Calculated properties

## CdHgSe2 [Cm]
sX-LDA results
V/N: 28.3 Å³/atom

## α-PbO2-type SnO2 [Pbcn], +0.8% biaxial strain in the (001) plane
DFT (r2SCAN) results
calculated VBM–CBM gap: 1.99 eV
experiment: SnO2 (Pbcn): band gap = 3.74 eV (film, optical transmission)

## Cd5Se3Te2 [R3m]
N12 results
V/N: 30.9 Å³/atom

## MgPb4Se2Te3 [#160]
DFT (r2SCAN) results
remark: without LO-TO splitting
top zone-centre optical mode: 210 1/cm

## NbTaAsP [#7], +1.5% isotropic strain within the (010) plane
SOGGA results
frequency of the lowest Γ-point optical mode (negative values denote imaginary frequencies): 115.2 1/cm

## Tl2SiSe3 [P-1], -1.6% biaxial strain in the (001) plane
DFT (r2SCAN) results
V/N: 29.3 Å³/atom

## VYOSe2 [#12], P = 10 GPa
MS0 results
V/N: 16.6 Å³/atom

## ZnPdAuMg [#216]
r2SCAN-L results
V/N: 15.8 Å³/atom

## ilmenite TiFeO3 [R-3]
DFT (r2SCAN) results
frequency of the lowest Γ-point optical mode (negative values denote imaginary frequencies): 167.7 1/cm

## Pb4MgS3Se2 [I4mm]
PET-OMat-S (machine-learned potential) results
frequency of the lowest Γ-point optical mode (negative values denote imaginary frequencies): -58.28 1/cm

## In3Cu2 [#164]
DFT (PBEsol) results
remark: without LO-TO splitting
top zone-centre optical mode: 167 1/cm

## YNbO4 [P2/c], -2.4% uniaxial strain along [100]
HISS results
remark: without LO-TO splitting
top zone-centre optical mode: 860 1/cm
experiment: unstrained YNbO4 (M fergusonite (monoclinic), C2/c): highest zone-centre phonon = 815 cm⁻¹ (powder, Raman-active modes only, Raman spectroscopy)

## MnLaBaO4 [#107]
DFT (PBEsol) results
V/N: 13.9 Å³/atom

## arsenic sulfoiodide (AsSI) [#12], at the lattice parameters of SbSI
HSE06+D3(BJ) results
remark: without LO-TO splitting
top zone-centre optical mode: 400 1/cm

## Ca3Sr3GeO8 [#12], -3% isotropic strain within the (001) plane
DFT (PBEsol) results
static dielectric constant ε_0: 21.0

## Pd2ScLa [#123]
DFT (r2SCAN) results
formation energy from the elements: -0.82 eV atom⁻¹